Computed values

YCo2B2 (C2/c); DFT (r2SCAN); density of states at the Fermi level: 0.24 per eV per atom
Au5Cu2Pd5 (C2/m); DFT (r2SCAN); Im ε_inter at ħω = 3 eV: 10; Im ε_inter at ħω = 5 eV: 5.1
Sn7Te10 (R-3m); r²SCAN+rVV10; bare intraband plasma frequency ħω_p: 2.87 eV; smallest principal value of unscreened ħω_p: 2.19 eV; solar-weighted absorptance of an optically thick sample: 49 %; luminous transmittance T_lum for a 10 nm thin film: 25 %; average interband ε₂ between 800 and 2500 nm: 19
GdSr2O4 (Pbam); DFT (r2SCAN); density of states at the Fermi level: 0.31 per eV per atom
Cu2Pt9Ti (P4/mmm); DFT (r2SCAN) (remark: metallic, and in good metals electrons carry most of the heat); bulk-to-shear modulus ratio: 2.96; P-wave velocity VP: 4.43 km s⁻¹; speed of sound (transverse waves): 2.14 km s⁻¹; mean acoustic wave velocity: 2.40 km s⁻¹; Debye temperature (ΘD): 292 K; minimum lattice thermal conductivity: 0.81 W/mK
Re2SrBa3O9 (P63/m); hybrid DFT (HSE06); theoretical Eg^dir: 1.36 eV
C14H16N2O2S4 (P21/c); r²SCAN+rVV10; a-axis electron effective mass: 2.4 mₑ; electron m* (∥ b): 16 mₑ
USrBr6 (C2/c); hybrid DFT (HSE06); theoretical E_gap: 3.08 eV
Pb3Ca (Pm-3m); DFT (r2SCAN); formation enthalpy: -0.41 eV per atom
C18H14ClN3O3 (P-1); r²SCAN+rVV10; N 2p orbital occupancy per atom: 3.7; band center ε_2p − E_VBM of occupied N states: -5.06 eV; Cl 3p orbital occupancy per atom: 5.0; band center ε_3p − E_VBM of occupied Cl states: -3.63 eV
MnCa3N4 (Pmn21); DFT (r2SCAN) (remark: elastically unstable); calculated density: 3.11 g/cm3
FeWO4 (Pbcn); r²SCAN+U; largest sphere-integrated spin magnetic moment: 3.47 Bohr magnetons; average spin splitting within 1 eV below the valence band maximum: 0.004 eV; avg. spin splitting (CBM to CBM + 1 eV): 0.023 eV; min E(other magnetic orders) − min E(altermagnetic orders): 0.1 meV per magnetic atom [experiment: FeWO4 (P2/c): ordered moment 4.75 μB (for Fe, at 30 K, by neutron diffraction, on a powder)]
Al6ScY2 (P6/mmm); DFT (r2SCAN); Y 4d orbital occupancy per atom: 2.4; mean energy of the filled yttrium 4d states measured from the Fermi level: -2.11 eV; Sc 3d orbital occupancy per atom: 1.9; mean energy of the filled scandium 3d states measured from the Fermi level: -1.58 eV; Al 3p orbital occupancy per atom: 2.2; mean energy of the filled aluminum 3p states measured from the Fermi level: -2.90 eV
SnZnLa3 (C2/m); DFT (r2SCAN); density of states at the Fermi level with spin-orbit coupling: 0.74 per eV per atom
CoTi6Te2 (P-62m); DFT (r2SCAN); Ti 3d orbital occupancy per atom: 3.1; mean energy of the filled titanium 3d states measured from the Fermi level: -1.58 eV; Co 3d orbital occupancy per atom: 7.8; mean energy of the filled cobalt 3d states measured from the Fermi level: -2.18 eV; Te 5s orbital occupancy per atom: 1.6; mean energy of the filled tellurium 5s states measured from the Fermi level: -13.37 eV
YbCN3H3 (P63/m); hybrid DFT (HSE06); theoretical E_gap: 1.59 eV
FeNdSi (P4/nmm); DFT (r2SCAN) (remark: metallic, and in good metals electrons carry most of the heat); bulk-to-shear modulus ratio: 2.01; P-wave velocity VP: 4.51 km s⁻¹; speed of sound (transverse waves): 2.46 km s⁻¹; mean acoustic wave velocity: 2.75 km s⁻¹; Debye temperature (ΘD): 303 K; minimum lattice thermal conductivity: 0.72 W/mK
C14H15NO2S2 (P21); r²SCAN+rVV10; closest C–H contact distance: 1.08 Å; closest C–C contact distance: 1.39 Å; closest O–S contact distance: 1.45 Å; closest N–S contact distance: 1.55 Å
VCoRuIr (Pmmm); r²SCAN with spin–orbit coupling; orbital moment μL of Co for b-axis magnetisation: 0.056 Bohr magnetons; local orbital moment on Co for spin quantisation along the c axis: 0.039 Bohr magnetons
V4Zn (I4/mmm); DFT (r2SCAN); perceptual lightness L*: 79; a* value: 0.00; b* value: 4; C*ab: 4
PdAuF5 (P-1); DFT (r2SCAN); elastic stiffness constant C44: 31.6 GPa; elastic stiffness constant C55: 18.2 GPa; elastic stiffness constant C66: 9.9 GPa; elastic stiffness constant C14: 9.0 GPa; elastic stiffness constant C15: -6.5 GPa; elastic stiffness constant C16: -2.7 GPa
Zn5Rh2 (Pbam); DFT (r2SCAN); density of states at the Fermi level: 0.33 per eV per atom
SnRh2Sc (P4/mmm); DFT (r2SCAN); perceptual lightness L*: 75; a* value: -3; b* value: 0.00; C*ab: 3
ZnAuNb2 (P21/m); DFT (r2SCAN); Nb 4d projected DOS at the Fermi level (states/eV per Nb atom): 1.24; Au 5d projected DOS at the Fermi level (states/eV per Au atom): 0.19; Zn 3d projected DOS at the Fermi level (states/eV per Zn atom): 0.032